Simulation summary

FScSe in C2/m, +0.75% isotropic strain within the (001) plane; HSE06+D3; lattice constant a: 9.470 Å; lattice constant b: 3.766 Å; lattice constant c: 6.363 Å; density: 4.394 g/cm³; mean distance to the nearest neighbour: 2.336 Å; shortest distance from F to its first shell of neighbours: 2.183 Å
NbNi8V3 in Immm; r²SCAN; lattice constant a: 4.284 Å; lattice constant b: 7.661 Å; lattice constant c: 8.576 Å; density: 8.440 g/cm³; mean distance to the nearest neighbour: 2.445 Å; shortest distance from Nb to its first shell of neighbours: 2.490 Å
AlBaGe2In in P3m1; GGA-PBEsol; lattice constant a: 4.410 Å; lattice constant c: 7.724 Å; density: 5.416 g/cm³; mean distance to the nearest neighbour: 2.787 Å
ordered Mo0.5W0.5Ge2 in Cmmm; r²SCAN; lattice constant a: 4.696 Å; lattice constant b: 8.184 Å; lattice constant c: 4.698 Å; density: 10.49 g/cm³; mean distance to the nearest neighbour: 2.666 Å
thallium hexafluoroantimonate in C2/m, +1% isotropic strain within the (001) plane; GGA-PBEsol; lattice constant a: 8.434 Å; lattice constant b: 7.063 Å; lattice constant c: 5.782 Å; density: 4.639 g/cm³; mean distance to the nearest neighbour: 2.020 Å; shortest distance from Sb to its first shell of neighbours: 1.906 Å
ordered K0.5Rb0.5AlS2 in Pm; r²SCAN; lattice constant a: 6.852 Å; lattice constant b: 5.797 Å; lattice constant c: 6.976 Å; density: 2.081 g/cm³; mean distance to the nearest neighbour: 2.506 Å; β of the conventional cell: 117.9 °
MgHN in Ama2; r²SCAN; lattice constant a: 5.521 Å; lattice constant b: 4.562 Å; lattice constant c: 4.524 Å; density: 2.292 g/cm³; mean distance to the nearest neighbour: 1.396 Å
Nb2RhV in P4/mmm; r²SCAN; lattice constant a: 3.156 Å; lattice constant c: 6.314 Å; density: 8.969 g/cm³; mean distance to the nearest neighbour: 2.717 Å; shortest distance from V to its first shell of neighbours: 2.701 Å; longest distance from V to its first shell of neighbours: 2.701 Å
TiP-type zirconium monoarsenide, external pressure of 2.5 GPa; r²SCAN; lattice constant a: 3.803 Å; lattice constant c: 12.83 Å; density: 6.864 g/cm³; mean distance to the nearest neighbour: 2.689 Å; shortest distance from Zr to its first shell of neighbours: 2.658 Å; longest distance from Zr to its first shell of neighbours: 2.783 Å; vs measured: ZrAs (P63/mmc) at ambient pressure: a = 3.804, c = 12.867 Å (diffraction)
TiMoS4 in R3m, -1.6% uniaxial strain along [1-100]; r²SCAN+D3(BJ); lattice constant a: 3.210 Å; lattice constant c: 36.29 Å; density: 4.141 g/cm³; mean distance to the nearest neighbour: 2.400 Å; shortest distance from Mo to its first shell of neighbours: 2.402 Å; longest distance from Mo to its first shell of neighbours: 2.418 Å
Cu4YZn2 in I4/mmm; r²SCAN; lattice constant a: 6.392 Å; lattice constant c: 4.946 Å; density: 7.788 g/cm³; mean distance to the nearest neighbour: 2.494 Å; mean distance from Cu to its 11 nearest neighbours: 2.692 Å
I6MgPb2 in C2/m, -3% uniaxial strain parallel to [010]; r²SCAN+D3(BJ); lattice constant a: 16.58 Å; lattice constant b: 4.271 Å; lattice constant c: 10.46 Å; density: 5.525 g/cm³; mean distance to the nearest neighbour: 3.068 Å; shortest distance from Mg to its first shell of neighbours: 2.953 Å